Simulation summary

wurtzite CdS (space group P63mc) by PET-OMAD-S+D3(BJ) (machine-learned potential) -> formation energy -0.66 eV per atom [measured: formation enthalpy = -162 kJ/mol (α (hexagonal), 298 K)]
Zn3Cd2S4Te (space group Imm2) by GGA-PBEsol -> mean Cd–neighbor distance (4 nearest neighbors) 2.575 angstrom
bcc Fe (space group Im-3m), (111) surface, 12.2 Å film by LDA (VWN) (remark: doubtful: it includes the strain energy of another functional's geometry) -> surface energy σ 3.47 J/m^2 [measured: Fe (bcc, Im-3m): mean surface energy = 2.1 J/m²]
scandium indium aluminum nitride ScInAl$_2$N$_4$ (space group I-4), silicon dopant on an indium site, -1% (001) epitaxial strain, dopant fraction 1/4 by MACE-MPA-0+D3(BJ) (machine-learned potential) -> substitutional energy -2.09 eV
gallium aluminum phosphide GaAlP$_2$ (space group R3m), (11-20) surface, 5.8 Å thick layer by GGA-PBEsol -> surface energy σ 0.99 J/m^2
vanadium molybdenum nitride VMoN$_2$ (space group P6$_3$/mmc), (10-10) surface, 4.8 Å thick layer by GGA-PBE -> work function 4.52 eV
BaCO3 (space group Pnma), (001) surface, 8.9 Å film by PBE+D3 (remark: doubtful: it includes the strain energy of another functional's geometry) -> surface energy σ 0.67 J/m^2
Hg$_2$Cd$_4$S$_3$Se$_3$ (space group P3m1), neutral lithium interstitial defect, periodic cell with 36 atoms by LAK (remark: doubtful: the moment doesn't fit the electron count, so bands are partly filled on this k-mesh) -> net magnetic moment of the simulation cell (spin only) 0.556 μ_B, maximum local spin moment 0.033 μ_B
barium tantalum titanium oxide Ba$_3$TaTi$_2$O$_9$ (space group P4/mmm), neutral oxygen monovacancy (site 4 of 4), periodic cell with 30 atoms by GGA-PBE -> density of states within about 0.4 eV of the Fermi energy 0.329 states/eV per atom
monoclinic KO$_3$Cl (space group P2$_1$/m), tellurium dopant on a chlorine site, 1 out of 8 by HSE06@PBE -> calculated widest DOS gap near the Fermi level E$_F$ 4.715 eV, calculated HOMO-LUMO gap 1.858 eV, net magnetic moment of the simulation cell (spin only) 1 μ_B, maximum local spin moment 0.153 μ_B [measured: undoped KO3Cl (P21/m): band gap = 8.0 eV (reflection and photoemission yield spectra)]
α-sodium disulfide(10-10) surface (space group P-62m), 17.6 Å thick layer by GGA-PBEsol -> ionization energy 3.68 eV
NbMo (space group Cmmm) by AM05 -> density of states within about 0.2 eV of the Fermi energy 0.623 states/eV per atom, avg. Fermi velocity v$_F$ 7.536 10⁵ m/s